Task: estimate the PBEsol result for a neutral As vacancy (site 1 of 5) in Ga3Al2As5 in P1 (30-atom cell) (remark: doubtful: the moment doesn't fit the electron count, so bands are partly filled on this k-mesh).
Answer: computed widest DOS gap near the Fermi level E_F 0.267 eV and computed ε(lowest unoccupied) − ε(highest occupied) 0.000 eV
Experimentally, Al0.40Ga0.60As (alloy, F-43m) has a band gap of 1.92 eV (film, 296 K, band-edge photoluminescence peak energy, composition by AES).

Q: What does PBE give for inverse perovskite Ba₃OPb?
A: The volumetric mass density is 6.297 g/cc.

Q: What does PBEsol give for a neutral Ba-on-Na antisite (site 3 of 3) in BaKNa₄ in P-6m2, #187 (pure-element reservoirs, 36-atom supercell)?
A: The energy of formation is 0.4 eV.

Q: What does rVV10 give for a Pb dopant on a Ga site in GaSSeTl in P-6m2, #187 (dopant: Pb, 12.5%)?
A: The unit cell dimension a is 3.995 angstrom, the cell parameter along the c axis is 16.16 angstrom, the mean dopant–neighbour distance over the 4 closest atoms is 2.998 angstrom and the lattice volume change on a per-atom basis is 2.818 %.

Task: estimate the revPBE result for a neutral In-on-As antisite in AsIn₃Sb₂ in P3m1, #156 (pure-element reservoirs, 24-atom supercell) (remark: doubtful: it includes the strain energy of another functional's geometry).
Answer: energy of formation 1.9 eV

Task: estimate the HSE06@PBE result for an isolated sheet of MoS₂Se₂W in Pm, #6 (1-layer).
Answer: computed band gap 2.2 eV
Experiment gives MoS2Se2W (alloy, P63/mmc) an optical gap of 1.74 eV (nanostructure, UV-Vis absorbance).

Task: estimate the SevenNet-0 (machine-learned potential) result for CdO₄Zn₃ in Cm, #8 (remark: without LO-TO splitting).
Answer: ω_max(Γ) 509 cm-1

Task: estimate the PBEsol+D3(BJ)-ATM+SOC result for a (100)-oriented slab of NbO₄W (~10 Å slab cut parallel to {110} of the tetragonal parent structure, with Se occupying the outermost O sites).
Answer: density of states within about 0.2 eV of the Fermi energy 0.523 states/eV per atom

Task: estimate the PBEsol result for the (001) surface of rutile hafnium oxide (6.4 Å thin film).
Answer: surface energy σ 1.7 J/m²

Q: What does PBEsol give for a neutral vacant Li site (site 1 of 2) in lithium antimonide (Li₃Sb) in Pm-3m, #221 (32-atom supercell, Li-rich conditions)?
A: The energy of formation is 1.2 eV.

Task: estimate the r2SCAN result for a neutral F interstitial in diamond cubic Si in Fd-3m (32-atom cell, from the pure elements) (remark: doubtful: it includes the strain energy of another functional's geometry).
Answer: energy of formation -1.5 eV

Task: estimate the HSE06 result for a (11-20)-oriented slab of strontium nitride fluoride (Sr₂NF) (around 8 Å thick, {110} surface in the parent cubic setting, substitutional H on the outermost F sites).
Answer: computed band gap 1.4 eV

Q: What does PBE give for AlHfNi in P-62m, #189?
A: The density of states within about 0.4 eV of the Fermi energy is 0.458 states/eV per atom.

Task: estimate the PBE result for a neutral H interstitial in monoclinic ZrO2 in P21/c (24-atom cell).
Answer: computed widest DOS gap near the Fermi level E_F 3.612 eV and computed ε(lowest unoccupied) − ε(highest occupied) 0.000 eV
When undoped ZrO2 (P21/c) is measured, the band gap is 5.5 eV.

Task: estimate the PBE result for the neutral Br self-interstitial in BaBrCl in P4/nmm, #129 (24-site supercell).
Answer: maximum atomic displacement in the host lattice 1.310 angstrom

Task: estimate the PW91 result for the (11-20) surface of α-GeTe in R3m (10.4 Å film).
Answer: surface energy σ 0.3 J/m²

Q: What does Stillinger-Weber (force field) give for Cd₃Hg₂S₄Se in R3m, #160?
A: The bulk modulus is 62 GPa.

Q: What does r2SCAN give for a sheet of Ta3MoSe5S3 (remark: doubtful: it includes the strain energy of another functional's geometry)?
A: The mixing energy relative to isostructural Mo₄Se₅S₃ and Ta₄Se₅S₃ sheets is 4.551 meV atom⁻¹.

Task: estimate the LDA result for the (0001) surface of hcp cesium (17.6 Å thin film).
Answer: surface energy σ 0.1 J/m²

Q: What does PBE give for Hf5C2N3 in C2/m?
A: The density of states within about 0.4 eV of the Fermi energy is 0.240 states/eV per atom.

Q: What does r2SCAN give for an isolated sheet of Ge₄SSe₂Te (remark: doubtful: it includes the strain energy of another functional's geometry)?
A: The formation enthalpy is -0.1 eV/atom.

Q: What does GW (G0W0 from PBE) give for GaAlAsSb in Pmm2?
A: The computed band gap is 0.6 eV.

Q: What does PBE give for the (11-20) surface of Ge₃Si in P3m1, #156 (film thickness: 6.0 Å, termination: H)?
A: The EA is 3.1 eV.

Task: estimate the PBEsol result for the (110) surface of ClFNa₂ in P4/mmm, #123 (10.6 Å thin film).
Answer: computed band gap 5.2 eV